Computed values

Within DFT (r2SCAN), Zr₂Li₂O₃ [R-3m] is found to have a formation energy of -2.3 eV/atom. Within DFT (r2SCAN), OsTaHf₂ [Fm-3m] is found to have a formation energy of -0.2 eV/atom. MoVZr₄C₂N₂ [Pmma] was studied in DFT (r2SCAN), where its formation energy equals -1.2 eV/atom. o-silicon diphosphide [Pnma] was studied in DFT (r2SCAN), where its formation energy equals -0.2 eV/atom. Within r²SCAN+U, Co₆O₁₂H₅ [P1] is found to have a formation energy of -1.1 eV/atom. Within DFT (r2SCAN), Co₃ZrB₂ [R-3m] is found to have a formation energy of -0.5 eV/atom. Cd(OH)Cl (cadmium chloride hydroxide) [P6₃mc] was studied in r²SCAN+rVV10, where its formation energy equals -1.3 eV/atom. In the lab, it shows a formation enthalpy of -498 kJ/mol (powder, 298 K, observed value from the National Bureau of Standards thermochemical tables). Ti₅N₂ [C2/c] was studied in DFT (r2SCAN), where its formation energy equals -1.2 eV/atom. Within DFT (r2SCAN), IrTi₂O₆ [Pmma] is found to have a formation energy of -2.5 eV/atom. Sc8C4S2IBr [Pmm2] was studied in DFT (r2SCAN), where its formation energy equals -1.3 eV/atom. Within DFT (r2SCAN), Sc2TiO5 [P1] is found to have a formation energy of -3.7 eV/atom. AlIn₂RbCs₂Se₆ [C2] was studied in r²SCAN+rVV10, where its formation energy equals -1.2 eV/atom. Within r²SCAN+rVV10, Nb₂BiS₄ [C2] is found to have a formation energy of -1.1 eV/atom. Within DFT (r2SCAN), Mg2HfTiO6 [R3] is found to have a formation energy of -3.3 eV/atom. Within DFT (r2SCAN), RuNdLiSi [P4/nmm] is found to have a formation energy of -0.5 eV/atom. Within DFT (r2SCAN), TbNaS₂ [R-3m] is found to have a formation energy of -2.1 eV/atom. Within DFT (r2SCAN), Na7GdBe8AlO4(AsO4)7 [C2] is found to have a formation energy of -2.2 eV/atom. Sc2AlSi2 [P4/mbm] was studied in DFT-PBEsol, where its formation energy equals -0.8 eV/atom. VGeSi [P4/nmm] was studied in DFT (r2SCAN), where its formation energy equals -0.2 eV/atom. AlB2 [P6/mmm] was studied in r²SCAN+rVV10, where its formation energy equals -0.1 eV/atom. In experiments on it, the formation enthalpy is -67 kJ/mol (hexagonal). Within r²SCAN+U, CdCu₁₅LaSr₃₉O₆₄ [P1] is found to have a formation energy of -2.3 eV/atom. Within r²SCAN+rVV10, WONH [P3m1] is found to have a formation energy of -1.2 eV/atom. Within r²SCAN+rVV10, V₂O₅ (vanadia) [P1] is found to have a formation energy of -2.5 eV/atom. Experiment gives V2O5 (orthorhombic, Pmmn) a formation enthalpy of -1558 kJ/mol (298 K). Sn₄Sc₁₈N₁₇ [P4/mmm] was studied in r²SCAN+rVV10, where its formation energy equals -1.9 eV/atom.